perovskite caesium calcium hydride [Pm-3m] was studied in DFT (r2SCAN), where its ε_inf equals 3.22, its ionic contribution to the dielectric constant equals 5.06, its refractive index (RI) equals 1.80, its birefringence equals 0.000, its sub-bandgap reflectance equals 0.081 and its α_e equals 9.91 Å³ per formula unit.
Within r2SCAN+U and HSE06, CaMn2O6Sn [R3] is found to have a largest squared electromechanical coupling factor for thickness-shear vibration of 2.8 %, a thin-film piezo coefficient e31f (max.) of 0.37 C/m2 and a highest figure of merit for piezoelectric energy harvesting of 1.1 GPa.
Bi4Se3Te3 [R3m] was studied in r2SCAN+rVV10 and r2SCAN (remark: signs depend on the cell's orientation), where its piezoelectric strain constant d15 equals -12.5 pC/N, its piezoelectric strain constant d22 equals -4.1 pC/N, its piezoelectric strain constant d31 equals 0.6 pC/N and its piezoelectric strain constant d33 equals -7.7 pC/N.
Ag2HgGeTe2Se2 [Fmm2] was studied in r2SCAN+rVV10, where its N(E_F) including spin-orbit coupling equals 0.005 per eV per atom.
AgF4In [P2_1/c] was studied in DFT (r2SCAN), where its distance between the nearest indium and fluorine atoms equals 2.03 angstrom and its distance between the nearest silver and fluorine atoms equals 2.31 angstrom.
Within r2SCAN+U, Mg2NiNb2O8 [C2/c] is found to have a mean phonon frequency ⟨ω⟩ for Mg atoms of 336 cm⁻¹, a mean phonon frequency ⟨ω⟩ for Ni atoms of 207 cm⁻¹, a mean phonon frequency ⟨ω⟩ for Nb atoms of 257 cm⁻¹ and a mean phonon frequency ⟨ω⟩ for O atoms of 454 cm⁻¹.
Within HSE06 + SOC, BaAgBiTe3 [P21/m] is found to have an undoped Seebeck coefficient at 300 K of -530 uV/K, an undoped Seebeck coefficient at 600 K of -288 uV/K and an undoped Seebeck coefficient at 900 K of -204 uV/K.
Mn3V2O8 [Cmce] (at 600 K) was studied in r2SCAN+U, where its κ_lat equals 2.3 W/mK, its monoisotopic lattice thermal conductivity equals 2.3 W/mK, its lattice thermal conductivity at a crystallite size of 100 nm equals 1.9 W/mK, its lattice thermal diffusivity α_L equals 0.71 mm²/s, its isochoric heat capacity Cv equals 3.21 MJ/(m³ K) and its heat-capacity-weighted anharmonic linewidth (% of frequency) equals 6.0.
Within DFT (r2SCAN), AsCa2O12W2Y [I4_1/a] is found to have a position of the strongest infrared absorption band of 730 cm⁻¹, an integrated IR intensity (strongest peak) of 3552 km/mol, an infrared intensity sum of 13276 km/mol and a highest polar LO phonon frequency of 938 cm⁻¹.
AsCs2K [P6_3/mmc] was studied in r2SCAN+rVV10, where its constant-volume specific heat capacity at 298 K equals 0.260 J g⁻¹ K⁻¹.
AgTe2Y [P-42_1m] was studied in r2SCAN+rVV10, where its percent expansion of the a axis for 1% volume expansion equals 0.33 and its % change in c per 1% change in cell volume equals 0.34.
HfS3Sn [Pnma] was studied in HSE06 + SOC, where its thermoelectric power of the undoped crystal at 900 K with density-of-states scattering equals 88 uV/K.
Within DFT (r2SCAN), half-Heusler titanium nickel stannide (remark: signs depend on the cell's orientation) is found to have an electronic term of the EO tensor element r41 of 0.20 pm/V.
HfNPZn [R-3m] was studied in HSE06 + SOC, where its intrinsic carrier conc. (T = 600 K) equals 4e+16 per cm³ and its intrinsic carrier conc. (T = 900 K) equals 9.5e+17 per cm³.
hexagonal Tb(OH)3 [P63/m] was studied in DFT (r2SCAN), where its average on-site force constant of Tb equals 244 N/m, its average on-site force constant of O equals 375 N/m and its average on-site force constant of H equals 285 N/m.
Measurements on Li6BeZrF12 (I41/amd) find a volume of 10.05 Å³/atom (diffraction). Within DFT (r2SCAN), Li6BeZrF12 [I41/amd] is found to have a volume per atom of 9.8 Å3/atom.